Simulation summary

Experiment gives unstrained AgInSe2 (I-42d) a highest zone-centre phonon of 219 cm⁻¹ (single crystal, polarised far-infrared reflectivity at room temperature). At the MACE-MPA-0+D3(BJ) (machine-learned potential) level, CuAu-ordered AgInSe2 ((110) biaxial strain, ε∥ = +3%, ε⊥ = 0) (remark: without LO-TO splitting) shows a highest-frequency Γ mode without LO–TO splitting of 182 cm⁻¹.
At the PBEsol level, InGa3P4 in R3m (-3% biaxial strain in the (0001) plane) (remark: doubtful) shows a mean electronic dielectric constant ε∞ of 10.77 and a zero-frequency electronic refractive index (directional average) of 3.282.
In experiments on LiGaS2 (Pna21), the volume is 19.90 Å³/atom (diffraction). According to PBEsol+D3, LiGaS2 in R3m has a V/N of 17.3 A^3/atom.
According to GFN1-xTB (tight binding), trigonal GeBi4Te7 in #164 (-1.5% strain along [0001], no Poisson relaxation) has a strain energy of 1.884 meV atom⁻¹ and a uniaxial tensile stress (negative in compression) of -1.509 GPa.
At the SevenNet-l3i5 (machine-learned potential) level, cubic RuCo in #221 shows a V/N of 12.0 A^3/atom.
In experiments on AgBr (Fm-3m), the band gap is 2.5 eV (powder, UV-vis diffuse reflectance). According to GLLB-SC, rock-salt AgBr in Fm-3m has a calculated band gap of 1.87 eV.
At the LDA level, orthorhombic MgCd2STe2 in #44 shows a bulk modulus K of 54 GPa.
At the r²SCAN level, cubic InAuPdSb in #216 shows an electronic density of states near the Fermi level (within about 0.2 eV) of 0.704 states/eV per atom and an average electron speed at the Fermi level of 5.542 10⁵ m/s.